Computed values

SevenNet-0 (machine-learned potential) run on Mg₄Zn₃O₇ in R3̄m finished: bulk modulus B_0 = 152 GPa
SevenNet-0 (machine-learned potential) run on Ge₃C₅ in P4̄3m finished: bulk modulus B_0 = 262 GPa
PET-MAD-S 1.6 (machine-learned potential) run on HfNb2MoN4 in Cm finished: bulk modulus B_0 = 237 GPa
PET-OMat-S (machine-learned potential) run on InGa₃Al₂N₆ in Cm finished: bulk modulus B_0 = 166 GPa
optB86b-vdW run on Pd (palladium) finished: bulk modulus B_0 = 189 GPa; vs experimental value: bulk modulus 180 GPa (fcc)
PET-OMat-S (machine-learned potential) run on Ti₃NbCo₈ in P4̄m2 finished: bulk modulus B_0 = 184 GPa
DFT-r2SCAN run on NbZr3O8 in I4/mmm finished: bulk modulus B_0 = 263 GPa
PET-OMat-S (machine-learned potential) run on 3C-SiC in F-43m finished: bulk modulus B_0 = 211 GPa; vs experimental value: bulk modulus 237 GPa (3C zinc blende, powder XRD in diamond anvil cell)
PBE+D3(BJ) run on CdHgSTe in P3m1 finished: bulk modulus B_0 = 45 GPa
PET-OMat-S (machine-learned potential) run on FeMg₃S₈ in R3̄ finished: bulk modulus B_0 = 79 GPa
PET-OMat-S (machine-learned potential) run on Ni₂AgAl₂ in R3̄m finished: bulk modulus B_0 = 123 GPa
SevenNet-l3i5 (machine-learned potential) run on In₂ScAlO₆ in R3̄ finished: bulk modulus B_0 = 147 GPa